## MnCo<sub>2</sub>Fe (Pmmm, No. 47)
DFT-PBE results
magnetic moment per atom: 0.70 μB/atom

## ordered Ge<sub>0.5</sub>Si<sub>0.5</sub>O<sub>2</sub> (P3, No. 143), P3 ordering, 50% unlike pairs
DFT-PBE results
atomic volume: 17.1 Å^3/atom

## AlGa<sub>5</sub>N<sub>6</sub> (Cm, No. 8)
SevenNet-l3i5 (machine-learned potential) results
E<sub>form</sub>: -0.66 eV per atom

## Sb<sub>2</sub>Se<sub>2</sub>Te (R-3m, No. 166), biaxially strained by +2% in the (0001) plane
GW (G0W0@PBE) results
computed E<sub>g</sub>: 0.27 eV

## LaScGa2O6 (I-42m)
r2SCAN+rVV10 results
E<sub>form</sub>: -2.89 eV per atom

## TiSiO4 (Cmmm), +2% biaxial strain in the (001) plane, other dimensions held
DFT-PBE results
remark: without LO-TO splitting
top zone-centre optical mode: 782 cm⁻¹

## Pt<sub>3</sub>S<sub>2</sub>Se<sub>4</sub> (C2/m, No. 12), C2/m ordering, 39% unlike pairs
PBE+D3(BJ) results
E<sub>form</sub>: -0.40 eV per atom

## Nb<sub>2</sub>TaK<sub>3</sub>O<sub>9</sub> (P4/mmm, No. 123), [001], [110] shear strain component = +2.25%
DFT-PBEsol results
remark: doubtful
directionally averaged hole effective mass (harmonic mean): 1.558 m_e

## AgK<sub>2</sub>I<sub>3</sub> (P-3m1, No. 164)
DFT-r2SCAN results
E<sub>form</sub>: -1.31 eV per atom

## ordered Al<sub>0.75</sub>Ga<sub>0.25</sub>N (Pm-3m, No. 221), biaxially strained by +1.5% in the (001) plane
DFT-PBE results
energy relative to the unstrained structure: 4.814 meV per atom
average in-plane stress (tensile positive): 5.731 GPa

## Zr<sub>10</sub>AlSi<sub>6</sub>Sn (P-31m, No. 162)
DFT-PBEsol results
computed E<sub>g</sub>: 0.00 eV

## NiCoSi<sub>4</sub> (P4/mmm, No. 123), biaxially strained by +1% in the (001) plane
DFT-PBEsol results
unit-cell parameter a: 3.806 angstrom
length of lattice vector c: 5.282 angstrom
theoretical density: 4.992 g cm⁻³
nearest-neighbor distance averaged over all atoms: 2.309 angstrom
distance from cobalt to the closest atom in its first coordination shell: 2.305 angstrom
longest Co–neighbour distance in the first coordination sphere: 2.305 angstrom

## ordered Hf<sub>0.25</sub>Zr<sub>0.75</sub>O<sub>2</sub> (Pmm2, No. 25), biaxially strained by +2% in the (001) plane
PET-MAD-S 1.6 (machine-learned potential) results
atomic volume: 11.6 Å^3/atom

## 3R-indium monoselenide, +3% [0001] uniaxial strain
PET-OMat-S+D3(BJ) (machine-learned potential) results
remark: without LO-TO splitting
top zone-centre optical mode: 221 cm⁻¹
expt.: unstrained InSe (gamma (layered), R3m): highest zone-centre phonon 227 cm⁻¹ (Raman)

## ZrCl3 (P63/mcm), +0.8% biaxial strain in the (0001) plane
DFT (LDA) results
atomic volume: 24.1 Å^3/atom
expt.: unstrained ZrCl3 (C2/m): volume 40.84 Å³/atom (diffraction)

## SnPbCs<sub>2</sub>Cl<sub>6</sub> (P4/mmm, No. 123)
DFT-PBEsol results
minimum optical phonon frequency ω<sub>min</sub> at the Γ point (imaginary modes negative): -30.30 cm⁻¹

## wurtzite ZnSe (P63mc)
PBE0@PBE results
computed minimum direct band gap: 3.286 eV
expt.: band gap 2.8 eV (wurtzite, 0 K, direct)

## Al<sub>2</sub>NiRu (P4/mmm, No. 123), biaxially strained by -3% in the (001) plane
DFT-PBE results
unit-cell parameter a: 2.912 angstrom
length of lattice vector c: 5.874 angstrom
theoretical density: 7.127 g cm⁻³
nearest-neighbor distance averaged over all atoms: 2.524 angstrom
distance from aluminum to the closest atom in its first coordination shell: 2.519 angstrom
longest Al–neighbour distance in the first coordination sphere: 2.970 angstrom

## Fe<sub>2</sub>ScY<sub>4</sub>Mg (R-3m, No. 166), constrained to the MgY<sub>4</sub>ScOs<sub>2</sub> lattice
optB88-vdW results
DOS near E<sub>F</sub> (about ±0.2 eV): 1.473 states/eV per atom
spin polarization near E<sub>F</sub>: -44.73 %
largest on-site spin moment: 1.877 μ_B

## CuAu-ordered Ga<sub>0.5</sub>Al<sub>0.5</sub>As, biaxially strained by -1% in the (001) plane
DFT (LDA) results
computed minimum direct band gap: 1.100 eV

## ordered Sc<sub>0.5</sub>Al<sub>0.5</sub>N (Cm, No. 8)
DFT-PBEsol results
E<sub>form</sub>: -1.61 eV per atom

## ordered Ta<sub>0.2</sub>Nb<sub>0.8</sub>N (R-3m, No. 166), under 4 GPa
r2SCAN+rVV10 results
DOS near E<sub>F</sub> (about ±0.2 eV): 0.463 states/eV per atom

## ordered ZnSe<sub>0.5</sub>Te<sub>0.5</sub> (R3m, No. 160)
DFT-PBE results
atomic volume: 26.5 Å^3/atom

## h-scandium nitride, -1% [0001] uniaxial strain
DFT-PBEsol results
unit-cell parameter a: 3.699 angstrom
length of lattice vector c: 4.408 angstrom
theoretical density: 3.748 g cm⁻³
nearest-neighbor distance averaged over all atoms: 2.136 angstrom
distance from scandium to the closest atom in its first coordination shell: 2.136 angstrom
longest Sc–neighbour distance in the first coordination sphere: 2.204 angstrom
expt.: unstrained ScN (phase not stated): density 4.21 g/cm³ (theoretical density, cubic)

## Sc<sub>2</sub>YN<sub>3</sub> (P-3m1, No. 164), +1.6% [1-100] uniaxial strain
DFT-PBE results
minimum optical phonon frequency ω<sub>min</sub> at the Γ point (imaginary modes negative): 138.1 cm⁻¹

## Al<sub>8</sub>N<sub>5</sub>P<sub>3</sub> (P3m1, No. 156)
PET-OMat-S (machine-learned potential) results
E<sub>form</sub>: -0.87 eV per atom

## Ni3Au3Sn2 (R-3m)
DFT-r2SCAN results
unit-cell parameter a: 4.316 angstrom
length of lattice vector c: 24.14 angstrom
theoretical density: 12.85 g cm⁻³
nearest-neighbor distance averaged over all atoms: 2.596 angstrom
distance from tin to the closest atom in its first coordination shell: 2.497 angstrom
longest Sn–neighbour distance in the first coordination sphere: 2.902 angstrom

## YBaAs (I4/mmm, No. 139)
SevenNet-l3i5 (machine-learned potential) results
atomic volume: 29.3 Å^3/atom

## ZrCoO<sub>3</sub> (R3c, No. 161)
SevenNet-0 (machine-learned potential) results
bulk modulus B<sub>0</sub>: 146 GPa

## Cu3Au-type InMg<sub>3</sub>
SevenNet-0 (machine-learned potential) results
Hill shear modulus: 7.02 GPa
Young's modulus (Voigt–Reuss–Hill average): 19.83 GPa
elastic constant C<sub>11</sub>: 50.76 GPa
elastic constant C<sub>12</sub>: 31.69 GPa
elastic constant C<sub>44</sub>: 5.70 GPa
ν (Hill average): 0.413

## BiLiSe<sub>2</sub> (P4mm, No. 99)
PBE+D3 results
remark: doubtful: it includes the strain energy of another functional's geometry
E<sub>form</sub>: -0.68 eV per atom

## HfSn<sub>2</sub>GeSi<sub>2</sub>N<sub>8</sub> (Pm, No. 6), biaxially strained by +1.6% in the (001) plane
DFT-r2SCAN results
computed minimum direct band gap: 2.094 eV